DFT results

Within r2SCAN, MnPdAs in P-62m is found to have a Vzz at the Mn nucleus of 1.25 ×10²¹ V/m², a (Vxx − Vyy)/Vzz at the Mn site of 0.88, a magnitude of e²qQ/h at the Mn site of 9.97 MHz and a frequency of the uppermost Mn NQR line of 2.69 MHz.

Pb2Bi2O7 in Cm was studied in r2SCAN, where its average electron effective mass equals 0.51 m_0.

perovskite BaSnO3 was studied in r2SCAN, where its Vzz at the Ba nucleus equals 0.00 ×10²¹ V/m², its Vzz at the Sn nucleus equals 0.00 ×10²¹ V/m², its Vzz at the O nucleus equals 10.5 ×10²¹ V/m², its (Vxx − Vyy)/Vzz at the O site equals 0.00, its magnitude of e²qQ/h at the O site equals 6.52 MHz and its frequency of the uppermost O NQR line equals 1.96 MHz. Experiment gives it a quadrupole coupling of 6.1 MHz (for O, for ¹⁷O, by nuclear magnetic resonance).

Within r²SCAN+U+rVV10, Rb2KWCl8 in P-1 is found to have a W magnetic moment of 0.64 Bohr magnetons.

Ba5Si2As in I4/mcm was studied in r2SCAN, where its B0 equals 29 GPa.

BaLaBS4 in P21/m was studied in r2SCAN, where its magnitude of e²qQ/h at the La site equals 48.3 MHz, its frequency of the uppermost La NQR line equals 9.99 MHz, its Vzz at the B nucleus equals -0.30 ×10²¹ V/m², its (Vxx − Vyy)/Vzz at the B site equals 0.89, its magnitude of e²qQ/h at the B site equals 0.294 MHz and its frequency of the uppermost B NQR line equals 0.165 MHz.

La6NTe5 in C2/m was studied in r²SCAN+rVV10, where its ratio of absorption cross-section to particle volume for a small sphere suspended in water at wavelengths of 400 to 700 nm equals 9.6 μm²/μm³ and its ratio of absorption cross-section to particle volume for a small sphere suspended in water at wavelengths of 700 to 1350 nm equals 19 μm²/μm³.

Hf4GaSi3 in Pmm2 was studied in r2SCAN, where its Hf 5d partial density of states at the Fermi level per eV per Hf atom equals 0.56, its Ga 4s partial density of states at the Fermi level per eV per Ga atom equals 0.006, its Ga 4p partial density of states at the Fermi level per eV per Ga atom equals 0.10 and its Si 3p partial density of states at the Fermi level per eV per Si atom equals 0.078.

Within r2SCAN, Mn2AgAu6 in C2/m is found to have a plasma energy ħω_p of 4.63 eV, a square root of the mean-square Fermi velocity of 6.80 ×10⁵ m/s, a λ × ρ0 of 16.9 ×10⁻¹⁶ Ω m², a lowest Drude plasma frequency of 3.95 eV, a maximum plasma energy ħω_p of 5.00 eV and a ρλ product along the best axis of 14.8 ×10⁻¹⁶ Ω m².

Y3Cu2Al7 in R-3m was studied in r2SCAN, where its G-modulus equals 72.0 GPa, its Young's modulus equals 172 GPa, its Poisson coefficient equals 0.20, its ρ equals 4.41 g/cc, its bulk modulus of elasticity equals 94.8 GPa and its elastic anisotropy (universal index) equals 0.05.

Within r2SCAN, MgZrPd2Ag2In2 in P-4m2 is found to have a plasma energy ħω_p of 4.12 eV, a square root of the mean-square Fermi velocity of 5.99 ×10⁵ m/s, a λ × ρ0 of 18.9 ×10⁻¹⁶ Ω m², a lowest Drude plasma frequency of 3.53 eV, a maximum plasma energy ħω_p of 4.38 eV and a ρλ product along the best axis of 17.2 ×10⁻¹⁶ Ω m².

Within r²SCAN+U+rVV10, Fr3Co2Br8 in R-3m is found to have a Co 3d partial density of states at the Fermi level per eV per Co atom of 0.52 and a Br 4p partial density of states at the Fermi level per eV per Br atom of 0.92.

HfTaMo6 in Amm2 was studied in r2SCAN, where its interband part of Im ε(ω) at a photon energy of 0.5 eV equals 76, its interband part of Im ε(ω) at a photon energy of 0.75 eV equals 45, its interband part of Im ε(ω) at a photon energy of 1 eV equals 40, its interband part of Im ε(ω) at a photon energy of 1.25 eV equals 39, its interband part of Im ε(ω) at a photon energy of 1.5 eV equals 32 and its interband part of Im ε(ω) at a photon energy of 2 eV equals 26.

Within r2SCAN, ScZr4Se8 in R-3m is found to have an interband part of Im ε(ω) at a photon energy of 3 eV of 4.0 and an interband part of Im ε(ω) at a photon energy of 5 eV of 9.8.

Within r2SCAN, Y3Pt4Al7 in C2/m is found to have a real part of the dielectric function at 633 nm of -6.7 and an ε2 at 633 nm of 19.

Within r2SCAN, La2PdAu3Ge4 in P4mm is found to have an avg. Bader charge (La) of 1.64 e, an avg. Bader charge (Pd) of -0.83 e, an avg. Bader charge (Au) of -0.84 e and an avg. Bader charge (Ge) of 0.02 e.